Simulation summary

GW (G0W0 from PBE) run on rock salt SrSe finished: theoretical smallest valence-to-conduction band gap at the same k-point = 4.131 eV [experiment: smallest direct gap = 4.47 eV (NaCl structure, 2 K, at X)]
GW (G0W0 from PBE) run on zinc blende Si0.5Ge0.5, -1.6% biaxial strain in the (001) plane finished: theoretical smallest valence-to-conduction band gap at the same k-point = 2.610 eV
DFT-PBEsol run on CaF2 (space group Fm-3m), on the lattice of CdF2 finished: theoretical smallest valence-to-conduction band gap at the same k-point = 7.639 eV [experiment: unstrained CaF2 (Fm-3m): smallest direct gap = 12.1 eV (far-UV reflectance)]
DFT-HSE06 run on zinc blende AlP (space group #216), at 6 GPa finished: theoretical smallest valence-to-conduction band gap at the same k-point = 4.627 eV [experiment: AlP (F-43m) at ambient pressure: smallest direct gap = 3.62 eV]
PBEsol0 run on GaBAs2 (space group P-4m2), -1% biaxial strain in the (001) plane finished: theoretical smallest valence-to-conduction band gap at the same k-point = 1.935 eV
PW91 run on cubic BN, at 20 GPa finished: theoretical smallest valence-to-conduction band gap at the same k-point = 9.071 eV [experiment: BN (hexagonal (layered), P63/mmc): smallest direct gap = 6.42 eV (film, 300 K, photocurrent excitation spectroscopy)]
GW (G0W0 from PBEsol) run on Na2 Te1 (space group #225) finished: theoretical smallest valence-to-conduction band gap at the same k-point = 3.477 eV
DFT-HSE06 run on zinc blende BP, -1% uniaxial strain along [110] finished: theoretical smallest valence-to-conduction band gap at the same k-point = 4.208 eV [experiment: BP (F-43m): smallest direct gap = 4.25 eV (film, photo- and electroreflectance)]